Cl2 Zr1 in R3̄, no. 148 / r²SCAN+D4 (remark: the magnetic order is undecided) / maximum magnetic moment on an individual atom 0.20 Bohr magnetons / saturation magnetization 0.05 T / magnetic energy difference ΔE = E_other − E_FM (lowest-energy other order) -7 meV per magnetic atom
K2GeV3O10 in Pna21 / r²SCAN+U (remark: the magnetic order is undecided) / maximum magnetic moment on an individual atom 0.78 Bohr magnetons / saturation magnetization 0.00 T / magnetic energy difference ΔE = E_other − E_FM (lowest-energy other order) -1 meV per magnetic atom
Cu1 Fe2 S3 in Imm2, no. 44 / DFT (r2SCAN) / maximum magnetic moment on an individual atom 3.27 Bohr magnetons / saturation magnetization 0.00 T / Fermi-level spin polarization magnitude 0.0 % / magnetic energy difference ΔE = E_other − E_FM (lowest-energy other order) -275 meV per magnetic atom [experiment: Cu1 Fe2 S3 (orthorhombic cubanite, Pnma): ordered moment 3.2 μB (single crystal, for Fe, neutron diffraction)]
UNpSe5 in Pmmn / DFT (r2SCAN) (remark: the magnetic order is undecided) / maximum magnetic moment on an individual atom 3.64 Bohr magnetons / saturation magnetization 0.41 T / Fermi-level spin polarization magnitude 73 % / magnetic energy difference ΔE = E_other − E_FM (lowest-energy other order) 1 meV per magnetic atom